DFT results

Formula & Symmetry & Case & experimental value & Method & Result \\
\hline
In3Ga2AlP6 & P3m1 & Si substituting for Ga (site 1 of 2), 1 in 6 & - & DFT-PBEsol & lattice constant a 4.003 Å; lattice constant c 19.61 Å; mean distance from the doped site to its 4 nearest neighbours 2.315 Å; change in volume per atom -0.252 % \\
ReW2O9 & P-3m1 & - & - & DFT-r2SCAN & lattice constant a 5.364 Å; lattice constant c 6.571 Å; density 7.077 g/cm³; mean distance to the nearest neighbour 1.885 Å; mean distance from W to its 6 nearest neighbours 1.906 Å \\
2H-NbS2 & P63/mmc & - & a = 3.32, c = 11.97 Å (powder X-ray diffraction), density = 4.41 g/cm³ (hexagonal) & PBE+D3(BJ) & lattice constant a 3.302 Å; lattice constant c 11.88 Å; density 4.651 g/cm³; mean distance to the nearest neighbour 2.465 Å; mean spacing of the layers 5.938 Å \\
AlGaInSb3 & Imm2 & - & - & DFT-PBEsol & lattice constant a 4.438 Å; lattice constant b 4.445 Å; lattice constant c 18.71 Å; density 5.189 g/cm³; mean distance to the nearest neighbour 2.692 Å; shortest distance between two atoms 2.666 Å \\